When the neutral O_i defect in aluminum niobate (space group Pnc2) (48-atom cell) is calculated with HSE06@PBE, the calculated largest Eg near the Fermi energy is 5.098 eV and the calculated HOMO-LUMO energy gap ΔEHL is 5.098 eV. When the neutral Na_Ta defect in Na2TaNbO6 (sodium tantalum niobium oxide) (space group R-3) (40-atom cell) is calculated with DFT-PBEsol, the calculated largest Eg near the Fermi energy is 2.065 eV and the calculated HOMO-LUMO energy gap ΔEHL is 0.000 eV. As measured, undoped GaP0.5As0.5 (alloy, F-43m) has a band gap of 2.05 eV. We ran DFT-r2SCAN on C substituting for As (site 1 of 3) in Ga2PAs (space group Pm) (1 in 6) and found that its calculated largest Eg near the Fermi energy is 1.314 eV and its calculated HOMO-LUMO energy gap ΔEHL is 0.000 eV. Experimentally, SnS2 (2H) has a band gap of 2.18 eV. We ran HSE06@PBE on tin disulfide (space group I41/amd) and found that its calculated largest Eg near the Fermi energy is 2.031 eV and its calculated HOMO-LUMO energy gap ΔEHL is 2.031 eV. When KLuS2 (R-3m) is measured, the optical gap is 4.03 eV (at room temperature, by photoluminescence excitation, on Eu-doped single-crystalline platelets). We ran DFT-PBE on potassium lutetium sulfide (space group R-3m) and found that its calculated largest Eg near the Fermi energy is 2.347 eV and its calculated HOMO-LUMO energy gap ΔEHL is 2.347 eV. When the neutral V_Sn defect in SnMgO2 (tin magnesium oxide) (space group P21/m) (32-atom cell) is calculated with PBE0 (remark: doubtful), the calculated largest Eg near the Fermi energy is 1.881 eV. We ran vdW-DF-C09 on Ba2ZrPbO6 (space group Fm-3m) and found that its calculated largest Eg near the Fermi energy is 2.107 eV and its calculated HOMO-LUMO energy gap ΔEHL is 2.107 eV. Experimentally, RbI (Fm-3m) has a band gap of 6.3 eV (NaCl structure). We ran DFT (LDA) on rock-salt RbI (space group Fm-3m) and found that its calculated largest Eg near the Fermi energy is 3.413 eV and its calculated HOMO-LUMO energy gap ΔEHL is 3.413 eV.